First-principles data

- TiSHCl in R3m: SevenNet-l3i5+D3(BJ) (machine-learned potential) average volume per atom 14.1 Å³/atom
- MnP-type IrSi, +1% (001) biaxial strain: r²SCAN lattice parameter a 5.600 Å, lattice parameter b 3.301 Å, cell length c 6.211 Å, D_calc 12.74 g/cm^3, mean distance to the closest neighbouring atom 2.410 Å, shortest Ir–X distance (X in the first shell) 2.410 Å; vs measured: IrSi (Pnma): a = 5.558, b = 3.211, c = 6.273 Å (diffraction, on the paper's own axes); unstrained IrSi (MnP type, Pnma): density 13.067 g/cm³ (X-ray density)
- TiZr3Ca4O12 in P4/mmm, at 2 gigapascals: AM05 conduction-band effective mass 0.69 m_0
- Al3Cu3Ru4 in Cm, under biaxial strain of +1.6% in the (001) plane, other dimensions fixed: r²SCAN DOS near E_F (about ±0.2 eV) 0.868 states/eV per atom, E_strained − E_unstrained 7.813 meV/atom, direction-averaged in-plane stress σ_ip (positive for tension) 5.962 GPa
- B7P2AsSb4 in R3m: MS1 calculated band-gap energy 0.69 eV
- LaBaNaBr6 in P3: PET-MAD-S 1.6 (machine-learned potential) polycrystalline shear modulus in the Voigt-Reuss-Hill approximation 14.59 GPa, modulus of elasticity (Hill average) 37.84 GPa, c11 46.70 GPa, c12 21.34 GPa, c13 24.06 GPa, c33 46.50 GPa
- TiCaH6 in R-3m: PET-MAD-S 1.6 (machine-learned potential) lowest optical phonon frequency at Γ (imaginary shown as negative) -552.0 cm⁻¹
- Mn2Al3Ga3 in C222, +2.4% biaxial strain in the (001) plane, other dimensions held: PBEsol DOS near E_F (about ±0.2 eV) 0.369 states/eV per atom, near-E_F spin polarization 61.48 %, maximum local spin moment 2.123 μ_B, direction-averaged in-plane stress σ_ip (positive for tension) 5.728 GPa